filled skutterudite LaOs₄P₁₂ in No. 204 by r2SCAN => volume 15.7 Å3/atom
tetragonal Co₂AgAl₃ in No. 123 by r2SCAN => volume 13.0 Å3/atom
tetragonal Hf₁₀VSb₅ in No. 97 by r2SCAN => volume 21.1 Å3/atom
Eu2HI2F in P-4m2 by r²SCAN+rVV10 => volume 25.2 Å3/atom
monoclinic Pb₂TiO(SeO₃)₂ClF in No. 4 by r2SCAN => volume 16.1 Å3/atom; vs measured: volume 15.90 Å³/atom (293 K, diffraction)
monoclinic BaGaAl in No. 5 by r2SCAN => volume 29.4 Å3/atom
Al2GeCl8 in C2/m by r²SCAN+rVV10 => volume 26.9 Å3/atom
hexagonal Nb₂V₃Mn in No. 194 by r2SCAN => volume 14.7 Å3/atom
monoclinic Rb₅KTe₃ in No. 15 by r²SCAN+rVV10 => volume 49.7 Å3/atom
triclinic Zn₂P₄O₁₂·8H₂O in No. 2 by r2SCAN => volume 9.6 Å3/atom
BaSr2F in Fd-3m by r²SCAN+rVV10 => volume 45.5 Å3/atom
hexagonal Cs₆K₇ in No. 194 by r2SCAN => volume 97.7 Å3/atom